Simulation summary

* W₂Mo₃Si₃ in No. 72: r²SCAN bulk modulus K 270 GPa
* Ag₂GeS₃ in No. 36: HSE06 calculated E_g (direct) 1.83 eV; vs lab value: smallest direct gap = 2.13 eV (powder, UV-vis diffuse reflectance)
* Sc₃SbTe₂ in No. 164: r2SCAN+rVV10 bulk modulus K 69 GPa
* LaIr₆B₄ in No. 191: r²SCAN formation energy per atom -0.55 eV/atom
* GaTi3N4 in Pm-3m: r²SCAN total magnetic moment per atom 0.00 Bohr magnetons per atom
* monoclinic LaTaO4 in P21/c: HSE06, of the electrons alone, at long wavelengths optical birefringence 0.045, optical index n 2.092
* strontium thioaluminate(011) slab in No. 70: r²SCAN E_surf 0.49 J m-2
* Ho₃ONSe₂ in No. 12: HSE06 (remark: 4f levels left out) calculated E_g (direct) 2.95 eV